Simulation summary

At the PBE+U level, Sr5Fe2BiO10 in I4/mmm shows an enthalpy of formation of -2.5 eV atom⁻¹.
According to PBE, Pb2HfSnO6 in P4/mmm (remark: doubtful: it includes the strain energy of another functional's geometry) has an enthalpy of formation of -1.9 eV atom⁻¹.
According to vdW-DF-cx, cubic Nb3Sn (remark: doubtful: it includes the strain energy of another functional's geometry) has an enthalpy of formation of -0.2 eV atom⁻¹. Experimentally, NbSn0.3333 (alloy, Pm-3n) has a formation enthalpy of -21.59 kJ/mol (298 K, Knudsen effusion mass spectrometry at high temperature).
According to PBE+D3, ordered InTe0.25Se0.5S0.25 in P3m1 has an enthalpy of formation of -0.5 eV atom⁻¹.
According to MS2, Sn5Ge2Si5 in Pmm2 (remark: doubtful: it includes the strain energy of another functional's geometry) has an enthalpy of formation of 0.2 eV atom⁻¹.
According to rev-vdW-DF2, PtCrSTe in R3m has an enthalpy of formation of -0.1 eV atom⁻¹.
According to PBEsol, Sr2ZrSnO6 in P4/mmm has an enthalpy of formation of -2.8 eV atom⁻¹.
At the PBEsol level, CrMnSb2 in Pnnm shows an enthalpy of formation of 0.1 eV atom⁻¹.